Calculated properties

r²SCAN predicts that TaAl (Cmmm, no. 65) has a volume of 16.5 Å³ per atom.
HISS gives Ta3Hg (Pm-3n, no. 223) a density of states within about 0.2 eV of the Fermi level of 1.205 states/eV per atom.
GGA-PBEsol gives CsNaSe (P-6m2, no. 187) a bulk modulus of 18 GPa.
AM05 gives 4H-SiC a volume of 10.3 Å³ per atom. Experiment gives SiC (R3m) a volume of 10.36 Å³/atom (diffraction).
LDA predicts that Ba6In4AsP7 (P1, no. 1) (remark: doubtful: it includes the strain energy of another functional's geometry) has an energy of mixing from Ba3In2P4 and Ba3In2As4 in the C2/c structure of -3.135 meV/atom.
optB86b-vdW predicts that CuPbGeAs3 (P1, no. 1) (remark: doubtful: it includes the strain energy of another functional's geometry) has an energy of mixing from CuGe2As3 and CuPb2As3 in the Cc structure of 5.611 meV/atom.
r²SCAN predicts that Na2YBiO4 (P2/m, no. 10) has an electron effective mass of 0.49 electron masses.
GGA-PBEsol predicts that Ir2Cu2Ni (R-3m, no. 166) (fixed Ir2Cu2Pd cell) (remark: without LO-TO splitting) has a highest zone-center phonon of 236 cm⁻¹.
WC predicts that BaSrCaWO6 (I-4, no. 82) has a theoretical band gap of 3.02 eV.
PET-MAD-S 1.6 (machine-learned potential) gives NaCl-type GaTe (+1.5% biaxial strain parallel to (001)) a lowest optical phonon at the zone centre (negative if imaginary) of 32.13 cm⁻¹.
GGA-PBEsol gives Mo2CuAl (P4/mmm, no. 123) a volume of 14.2 Å³ per atom.
LDA predicts that MnS2 (R-3m, no. 166) (+3.6% biaxial strain parallel to (0001)) has a lowest optical phonon at the zone centre (negative if imaginary) of 268.1 cm⁻¹.
GGA-PBEsol gives Ir2PtNi (I-4m2) (+1.5% biaxial strain in the (001) plane) (remark: without LO-TO splitting) a highest zone-center phonon of 222 cm⁻¹.
LDA gives Cd3SnSe2Te2 (Fmm2, no. 42) a lowest optical phonon at the zone centre (negative if imaginary) of 27.81 cm⁻¹.
HSEsol gives Hg2Ge2P3Sb (C2, no. 5) a theoretical smallest direct gap of 0.445 eV and a hole mass (harmonic mean over directions) of 0.079 m_e.
GGA-PBEsol gives Mg2SeTe (P3m1) (-1.5% biaxial strain in the (0001) plane) a volume of 29.1 Å³ per atom.
r²SCAN predicts that RbMg4Sb3 (P4/mmm) (at 4 GPa) has a volume of 27.7 Å³ per atom.
r²SCAN gives BaPtSO6 (P312, no. 149) an electron effective mass of 2.19 electron masses.
GGA-PBEsol gives Na2InBi (Cmcm) (remark: doubtful) a density of states within about 0.2 eV of the Fermi level of 0.466 states/eV per atom.
GGA-PBEsol predicts that BeZn3SeTe3 (R3m, no. 160) (remark: doubtful) has a mean electronic relative permittivity of 8.315 and a long-wavelength refractive index (mean over directions) of 2.884.
GFN1-xTB (tight binding) predicts that SnCSi6 (Cm, no. 8) has a transverse speed of sound in a polycrystal of 3.505 km/s and an elastic Debye temperature of 430.2 K.
PET-OMat-S (machine-learned potential) predicts that BaRu2C2 (I4/mmm) has a formation energy of 0.08 eV per atom.
r2SCAN+D3(BJ) gives MgGa2SnO6 (R3, no. 146) a formation energy of -2.23 eV per atom.
r²SCAN predicts that TiNb2Fe2Pd (I4mm) has a density of states within about 0.4 eV of the Fermi level of 0.775 states/eV per atom and a highest zone-centre vibration of the computed cell of 331.2 cm⁻¹.
r²SCAN predicts that V2W2CN (I-4m2, no. 119) (fixed Ti2W2CN cell) has a resistivity times mean free path, ρλ (along c) of 11.30 10⁻¹⁶ Ω m².
r²SCAN gives Li2GaBS4 (I-4, no. 82) (remark: without LO-TO splitting) a highest zone-center phonon of 625 cm⁻¹.
SevenNet-0 (machine-learned potential) predicts that Ag3TeO4F (P-43m, no. 215) has a volume of 16.7 Å³ per atom.
r²SCAN gives LiRuF6 (P312, no. 149) (under biaxial strain of +3% in the (11-20) plane, other dimensions fixed) a magnetic moment of 0.38 μB per atom.
HSE predicts that TaAu (P4/nmm) (-1.2% uniaxial strain along [100]) (remark: doubtful) has an energy relative to the unstrained cell of 2.063 meV/atom.
MACE-MPA-0 (machine-learned potential) gives CrB-type YCo (Cmcm, no. 63) a volume of 20.4 Å³ per atom.
LDA predicts that Hf2TiRh3 (P4/mmm, no. 123) has a density of states within about 0.2 eV of the Fermi level of 0.964 states/eV per atom.
GGA-PBEsol gives TaCu2Al3 (P4/mmm, no. 123) (fixed TaCu2Zn3 cell) a density of states within about 0.2 eV of the Fermi level of 0.353 states/eV per atom, a Drude plasma energy (mean over directions) of 5.096 eV, a Drude plasma energy (in the basal plane) of 5.308 eV, a Drude plasma energy (along c) of 4.642 eV, a resistivity times mean free path, ρλ (mean over directions) of 12.52 10⁻¹⁶ Ω m² and a resistivity times mean free path, ρλ (in the basal plane) of 11.63 10⁻¹⁶ Ω m².